Compound; Space group; Case; Theory; Remark; Result; expt.
B2 CuPd; -; -; MACE-MPA-0 (machine-learned potential); -; "shear modulus (VRH average) 44.55 GPa; Young's modulus (Voigt–Reuss–Hill average) 121.2 GPa; c11 160.9 GPa; c12 135.3 GPa; c44 95.65 GPa; Hill-averaged Poisson ratio 0.360"; -
YGa2; P6/mmm; +1.2% biaxial strain in the (0001) plane; DFT (PBEsol); without LO-TO splitting; highest Γ-point phonon frequency 262 cm^-1; -
ScNiSb; No. 216; keeping the LuNiSb lattice; DFT-LDA; doubtful: the gap is so narrow that the bands may be inverted; effective mass of electrons 0.83 m_0; -
Hf₂CN; No. 160; -; DFT (PBE); -; volume per atom 15.2 Å^3/atom; -
zinc-blende GaAs; F-43m; +4.5% biaxial strain in the (001) plane; CHGNet 0.3.0+D3(BJ) (machine-learned potential); -; volume per atom 22.7 Å^3/atom; unstrained GaAs (F-43m): volume 22.59 Å³/atom (diffraction)
aluminum arsenide; -; under 3 GPa; HSE06@PBE; -; calculated band-gap energy 2.04 eV; AlAs (F-43m) at ambient pressure: band gap 2.2 eV (0 K)
TiRuAl2; F-43m; -; DFT (PBE); -; directional harmonic mean hole mass ⟨1/m_h*⟩⁻¹ 0.605 m_0; -
CsCl-type SiRu; Pm-3m; -; DFT-LDA; -; compression modulus 286 GPa; -
GaAlO₃; No. 160; (0001) biaxial strain, ε_∥ = +1%, ε_⊥ = 0; PBE+D3(BJ); -; effective mass of electrons 0.29 m_0; -
BN; F-43m; -; GFN1-xTB (tight binding); -; volume per atom 5.9 Å^3/atom; volume 5.91 Å³/atom (diffraction)
tetragonal platinum(II) sulfide; -; under 2.5 GPa; GW (G0W0@PBE); -; calculated band-gap energy 1.01 eV; PtS (tetragonal, B17, P42/mmc): band gap 0.64 eV (polycrystal, thermal gap, p-type)
Al₄P₃As; No. 115; keeping the Ga₄P₃As lattice; DFT (PBEsol); -; "lowest zone-center optical phonon frequency (negative if imaginary) 90.42 cm^-1; mean electronic dielectric constant ε_∞ 8.580; static refractive index n(0) averaged over directions 2.929"; -
Nb4Al2CN; P-3m1; -; r2SCAN meta-GGA; -; formation energy per atom -0.72 eV atom⁻¹; -
GaAlP2; P3m1; +2% uniaxial strain along [0001]; PET-OMat-S (machine-learned potential); -; "E_strained − E_unstrained 4.030 meV atom⁻¹; σ (uniaxial, tension positive) 3.099 GPa"; -
NaCl-type potassium bromide; -; -; r2SCAN meta-GGA; -; directional harmonic mean hole mass ⟨1/m_h*⟩⁻¹ 1.410 m_0; -
rock-salt SrTe; Fm-3m; at 2 GPa; DFT (PBEsol); -; volume per atom 34.2 Å^3/atom; -